First-principles data

[r²SCAN] MgWRu2 (Fm-3m), (110) surface: specific surface energy = 2.64 J/m^2
[r²SCAN] Co2Ga3Mn (P4/mmm, tetragonal): largest site-resolved magnetic moment = 3.35 μ_B, saturation magnetic polarisation J_s = 0.00 T, Fermi-level spin polarization magnitude = 0.00 %, energy advantage of parallel spin alignment over the best alternative arrangement = -10 meV per magnetic atom
[r²SCAN] B1 MgO: crystal density = 3.63 g/cm^3, ΔE vs. competing phases = -1584 meV per atom, E_coh per atom = 5.26 eV/atom [experiment: density 3.58 g/cm³ (Irtran 5), cohesive energy 1000 kJ/mol (enthalpy of atomization)]
[r²SCAN] orthorhombic S2Si: ΔE_f = -0.76 eV/atom [experiment: formation enthalpy -250 kJ/mol (298 K, thermochemical tables)]
[r²SCAN] As2S5 (Fdd2, orthorhombic): cell volume per atom = 30.3 Å³/atom
[GGA-PBEsol] Fe5Ni2 (C2/m, monoclinic) (remark: the magnetic order is undecided): largest site-resolved magnetic moment = 2.09 μ_B, saturation magnetic polarisation J_s = 0.00 T, Fermi-level spin polarization magnitude = 0.00 %
[r2SCAN, averaged at 300 K] GeScSe3 (R-3, rhombohedral): mean hole effective mass m_h* = 2.15 mₑ
[HSE] BrCa2N (R-3m, rhombohedral): calculated band-gap energy = 3.52 eV
[r2SCAN+rVV10] (10-2)-oriented BiSe4Te surface (P2/m, monoclinic) (remark: perhaps lowered by a distortion): specific surface energy = 0.25 J/m^2
[r²SCAN] (110)-oriented Ca2F2Mg5O22Si8 surface (C2/m, monoclinic): specific surface energy = 0.88 J/m^2
[r²SCAN] defect chalcopyrite CdGa2Se4 (I-4): bulk modulus B = 38 GPa [experiment: bulk modulus 41.5 GPa (experimental value quoted from Grzechnik et al.)]
[r²SCAN] Fe3Si2V (C2/m, monoclinic): net spin moment = 0.00 μB per atom
[r²SCAN] AgPbF6 (P-1): ΔE_f = -1.78 eV/atom
[r²SCAN] spinel MgS4Y2 (Fd-3m, cubic): cell volume per atom = 24.7 Å³/atom
[OFR2] Fe3Co3Ga2 (Pmmm): net spin moment = 1.39 μB per atom
[r2SCAN+U] CuO3Ta (C2/m, monoclinic): ΔE_f = -2.38 eV/atom
[GGA-PBEsol] MgCoGe (P4/nmm): net spin moment = 0.00 μB per atom
[r²SCAN] Mg5TeS4 (I4/mmm): ΔE_f = -1.46 eV/atom
[r²SCAN] (103)-oriented Fe4Pt surface (I4/mmm, tetragonal): specific surface energy = 2.17 J/m^2
[r²SCAN] RbCu2S3 (Cmcm): crystal density = 3.90 g/cm^3, ΔE vs. competing phases = 33 meV per atom, E_coh per atom = 3.47 eV/atom, density of states at the Fermi energy = 0.39 per eV per atom
[r²SCAN] F8GaLi5 (Cmmm, orthorhombic): bulk modulus B = 50 GPa
[r2SCAN+U] Cu2O7V2 (P-1, triclinic): calculated lowest direct bandgap = 2.11 eV
[r²SCAN] Ca5GeSi2 (I4/mcm): cell volume per atom = 27.0 Å³/atom
[HSE] Fe2O5Sr2 (Fmmm, orthorhombic): cell volume per atom = 13.6 Å³/atom [experiment: Fe2O5Sr2 (Ima2): volume 13.57 Å³/atom (diffraction)]